Compound  Symmetry  Case  measured  Functional  Remark  Result
BaCu2O4  Fmmm  temperature: 300  -  Boltzmann equation in PET-MAD, on a structure that the potential relaxed and DFT didn't  -  ratio of coherences' conductivity κ_C to total lattice thermal conductivity at 300 K (Boltzmann equation, machine-learned force field) 3.00 %; relative contribution of four-phonon processes to the scattering of heat-carrying modes at 300 K, from the Boltzmann transport equation with a machine-learned potential 11.0 %; phonon MFP at 50% of cumulative κ_L at 300 K from the Boltzmann transport equation with an MLIP 14.0 nm; BTE-calculated a-axis lattice thermal conductivity κ_L at T = 300 K using a machine learning potential (MLP) 3.80 W/(m K); lattice contribution to the thermal conductivity along b at 300 K (Boltzmann transport, ML interatomic potential) 4.77 W/(m K); c-axis lattice thermal conductivity at 300 K from the Boltzmann transport equation with a machine-learned potential 26.13 W/(m K)
CaO5V2  Pmmn  -  -  r²SCAN+DMFT at 600 K with no U on the anions, paramagnetic, at long wavelengths  -  long-wavelength refractive index from DMFT 2.24
orthorhombic O5TiY2  -  -  -  HSE06  -  calculated band-gap energy 5.2 eV
Tm3O4F  R-3m  -  -  r2SCAN  -  density 9.76 g/cm3; energy above the lowest-energy combination of other phases 53 meV/atom
S5Sc2Sn  C2/m  temperature: 300  -  HSE06  -  maximum directional lattice thermal conductivity κ_lat at T = 300 K (BTE with HSE06 force constants) 8.29 W/(m K); Tr(κ_L)/3 of the isotope-pure crystal at 300 K from the phonon Boltzmann equation with HSE06 4.73 W/(m K); four-phonon scattering fraction for heat-carrying phonons at 300 K (BTE, HSE06) 7.4 %; Λ_50 at 300 K (phonon BTE, HSE06) 40.8 nm; 300 K lattice thermal conductivity (LTC) along a from the Peierls–Boltzmann equation using HSE06 1.95 W/(m K); b-axis lattice thermal conductivity at 300 K (HSE06, phonon BTE) 8.29 W/(m K)
B4KMg  P6/mmm  -  -  r2SCAN  -  r2SCAN electron-phonon resistivity at 300 K in the lowest-resistivity direction 12.17 micro-ohm cm; ρ_max/ρ_min over crystal directions in r2SCAN 4.52; r2SCAN electron-phonon resistivity at 77 K in the Ziman approximation 0.33 micro-ohm cm; temperature coefficient of resistivity (TCR) due to electron-phonon scattering at 300 K, calculated with r2SCAN 0.578 % per K; Drude relaxation time at 300 K (r2SCAN) 10.1 fs; plasma energy ħω_p (r2SCAN) 5.44 eV
Ni27Sb20Sm12  Pmm2  -  -  r²SCAN+rVV10  -  density 8.92 g/cm3; energy above the lowest-energy combination of other phases -3 meV/atom; density of states at the Fermi level 0.50 per eV per atom
Ag2CaSe4Si  I222  -  -  r2SCAN  -  volume 24 A^3/atom
FeN  F-43m  -  -  r2SCAN  -  density 5.30 g/cm3; energy above the lowest-energy combination of other phases -106 meV/atom; cohesive energy E_c 4.88 eV per atom
NaGa2As2  R-3m  (10-11) surface  -  r2SCAN  -  vacuum work function 4.2 eV
CdHgS4Zn2  I-42m  -  -  an optimally tuned hybrid (PBE-based, with a spin-orbit correction)  -  calculated lowest direct band gap minus fundamental band gap from the optimally tuned hybrid 0.00 eV
CLu  Fm-3m  -  -  r2SCAN  -  net spin moment 0.0 μ_B/atom
AuCaSbSr (101) surface  P4/nmm  -  -  r2SCAN  -  ionisation energy 3.3 eV
TiSCl  Pmmn  -  -  rev-vdW-DF2  -  enthalpy of formation -1.7 eV per atom
tolbachite (cupric chloride)  -  -  ordered moment = 0.5 μB (for Cu, at 2 K, by neutron diffraction, on a powder)  r²SCAN+rVV10  -  maximum atomic magnetic moment μ_max 0.57 μ_B; saturation magnetization 0.00 T; energy of the lowest non-ferromagnetic order relative to the ferromagnetic state -11 meV per magnetic atom
AlO2Tl  R32  -  -  r²SCAN+rVV10  -  shear modulus G 43 GPa; modulus of elasticity 110 GPa
LiCuFeSnS4  I-4  -  -  r2SCAN  -  calculated band-gap energy 0.7 eV
olivine lithium zinc bromide (100) surface  -  -  -  r²SCAN+rVV10  -  specific surface energy 0.2 J/m²
SbTe6Y3  C2/m  -  -  r²SCAN+rVV10  -  volume 35 A^3/atom
InO4W  Cmmm  -  -  r²SCAN+U  the magnetic order is undecided  net spin moment 0.2 μ_B/atom
Be4Ge4Hf3Lu  Fmm2  -  -  r2SCAN  -  r2SCAN electron-phonon resistivity at 300 K in the lowest-resistivity direction 14.85 micro-ohm cm; ρ_max/ρ_min over crystal directions in r2SCAN 1.20; r2SCAN electron-phonon resistivity at 77 K in the Ziman approximation 2.22 micro-ohm cm; temperature coefficient of resistivity (TCR) due to electron-phonon scattering at 300 K, calculated with r2SCAN 0.389 % per K; τ_Drude(300 K) 19.2 fs; plasma energy ħω_p (r2SCAN) 3.93 eV
LuO2SY  P3m1  -  -  r2SCAN  -  volume 16 A^3/atom
Ir3Si4  Pnma  -  -  r2SCAN  -  current spin polarisation (positive for majority spin) 0.00 %; lowest plasma frequency ω_p along any direction 2.24 eV; ω_p (maximum over directions) 4.70 eV; ρλ 33.4 10⁻¹⁶ Ω m²; resistivity × electron MFP, best axis 17.2 10⁻¹⁶ Ω m²; resistivity–mean free path product along the least favorable axis 78.1 10⁻¹⁶ Ω m²
Bi2F7Hg4O3Ta  Pc  -  -  r²SCAN+rVV10  -  volume 16 A^3/atom